Q: What does r2SCAN give for KAg2AuS2 (C2/c)?
A: The atomic volume is 27 A^3/atom.

Task: estimate the PBEsol result for bismuth oxyselenide (I4/mmm) (uniaxially strained by -0.8% along [100]).
Answer: atomic volume 18 A^3/atom
As measured, unstrained Bi2O2Se (I4/mmm) has a volume of 18.49 Å³/atom (diffraction).

Q: What does PBEsol give for AlOs₃ (Fm3̄m)?
A: The atomic volume is 14 A^3/atom.

Task: estimate the PBEsol result for Lu2Zr2S7 (Fd-3m).
Answer: atomic volume 22 A^3/atom

Q: What does HSE06 give for Pt₉Pd₂Mn (P4/mmm) (remark: doubtful)?
A: The atomic volume is 15 A^3/atom.

Q: What does SevenNet-l3i5 (machine-learned potential) give for Ga₄ZnLiCo₆ (I4/mmm)?
A: The atomic volume is 12 A^3/atom.

Q: What does PBEsol give for TaRuCu3Pt (Cm) (Cm order with 42% unlike pairs)?
A: The atomic volume is 13 A^3/atom.

Q: What does EAM (force field) give for TiNi (P31m) (remark: doubtful)?
A: The atomic volume is 14 A^3/atom.
Measurements on TiNi (P21/m) find a volume of 13.68 Å³/atom (diffraction).